First-principles data

CuPt [I41/amd] / DFT-HSE06 / computed band gap 0.00 eV
ZnCo5Al3Si6 [C2/m], close pair / DFT-HSE06 / density of states within about 0.4 eV of the Fermi level 0.172 states/eV per atom
VHf2TaC4 [R-3m] / DFT-PBEsol / elastic constant C33 526.1 GPa / elastic constant C44 228.3 GPa / Poisson's ratio (Hill average) 0.207 / longitudinal speed of sound in a polycrystal 6.848 km/s / transverse speed of sound in a polycrystal 4.161 km/s / elastic Debye temperature 615.8 K
Pt5Co3Fe2 [P4/mmm] / PET-OMat-S (machine-learned potential) / bulk modulus 168 GPa
(10-10)-oriented Co2CdF6 surface [P-31m], 9.0 Å film / DFT-r2SCAN / ionization potential 5.63 eV
(100)-oriented Ni2Pt2W surface [C2/m], 9.0 Å film / DFT-HSE06 (remark: doubtful: it includes the strain energy of another functional's geometry) / surface energy 3.10 J/m2
CeMg [Pm-3m] / DFT-PBEsol / lattice constant a 3.770 Å [experiment: a = 3.898 Å (diffraction)]
Au2BaO2 [I41/amd], neutral point defect H(i), 30-atom cell, from the pure elements / DFT-HSE06 / formation energy 0.60 eV
Pb7HgTe8 [Pmmm] / DFT-r2SCAN / computed widest gap near the Fermi level 0.230 eV / computed gap between filled and empty levels 0.230 eV
Ag2Ca3Ba2 [C2/m] / WC / computed band gap 0.00 eV
Ni4PdPt4Fe3 [Pm], neutral point defect Pt(Ni) (next to 4 Fe, 2 Ni, 2 Pd and 4 Pt), 24-atom cell / DFT-r2SCAN / density of states within about 0.4 eV of the Fermi level 0.647 states/eV per atom / spin polarisation near the Fermi level -53.60 % / net spin moment of the cell 30.52 μB / largest spin moment on one atom 3.461 μB
HgCdMgS3 [Cm], neutral point defect Cd(Mg) (site 2 of 2), 24-atom cell, from the pure elements / optB86b-vdW (remark: doubtful: it includes the strain energy of another functional's geometry) / formation energy 1.76 eV
(010)-oriented Cu2CoSc3 surface [Cmmm], 6.7 Å film / HSE12s (remark: doubtful) / largest spin moment on one atom 1.775 μB
ScCu2O4 [C2/c], Lu substituting for Sc, 1 in 4 / r2SCAN+D3(BJ)-ATM / net spin moment of the cell 3.994 μB
ordered Hf0.375Zr0.5Ti0.125N [Cm], neutral point defect Va(Zr) (site 3 of 4), 48-atom cell / DFT-r2SCAN / mean outward shift of the defect site's first shell of neighbours 0.070 Å / largest shift of a host atom 0.103 Å
GaCuPt2 [P4/mmm] / DFT-r2SCAN / density of states within about 0.4 eV of the Fermi level 0.222 states/eV per atom